Simulation summary

| crystal | symmetry | system | method | remark | result | expt. |
|---|---|---|---|---|---|---|
| Cs6Au4BrCl | I4/mmm, No. 139 | - | rev-vdW-DF2 | - | Debye temperature (elastic) 120.4 K | - |
| fluorite TiO2 | Fm-3m | - | SCAN+rVV10 | - | theoretical E_gap 1.6 eV | TiO2 (anatase, I41/amd): band gap 3.26 eV |
| aluminum(III) oxide | R3m, No. 160 | - | r2SCAN meta-GGA | - | volume per atom 9 Å^3/atom | Al2O3 (R-3c): volume 8.47 Å³/atom (diffraction) |
| Sc4InAlN6 | C2/m | - | SCAN+rVV10 | - | theoretical E_gap 1.3 eV | - |
| trigonal elemental selenium | - | uniaxially strained by +1.5% along [1-100] | optB88-vdW | doubtful: it relaxed to a cell whose proportions differ from the given one's by over 8%; without LO-TO splitting | highest optical phonon frequency at Γ 200 cm⁻¹ | unstrained Se (trigonal, P3121): highest zone-centre phonon 233 cm⁻¹ (vibrational spectroscopy) |
| ScCu4Ga | F-43m | - | r2SCAN meta-GGA | - | lowest optical-branch frequency at the BZ center (negative for an imaginary mode) 87.27 cm⁻¹ | - |
| half-Heusler ScPdSb | - | - | HSE06 hybrid DFT | - | theoretical minimum direct energy gap 1.444 eV | - |
| Sn5S2Se2Te | R3m, No. 160 | (10-10)-plane biaxial strain: -2.4% | DFT-LDA | doubtful: the cell's symmetry or starting geometry may have kept it from a lower structure | theoretical E_gap 0.0 eV | - |
| cubic Laves phase HfNi2 | - | - | r²SCAN+rVV10 | - | average DOS within approximately ±0.2 eV of the Fermi level 0.562 states/eV per atom | - |
| BaZnGa2Al | I-4m2 | - | SevenNet-0 (machine-learned potential) | - | G_Hill 10.76 GPa; Young's modulus (Voigt–Reuss–Hill average) 29.70 GPa; c11 57.64 GPa; c12 27.41 GPa; c13 35.55 GPa; c33 62.08 GPa | - |
| BaRaCaTeO6 | F-43m, No. 216 | - | r2SCAN meta-GGA | - | ΔEf -2.6 eV atom⁻¹ | - |
| WTaGeSi3 | Amm2, No. 38 | - | DFT (PBEsol) | without LO-TO splitting | highest optical phonon frequency at Γ 383 cm⁻¹ | - |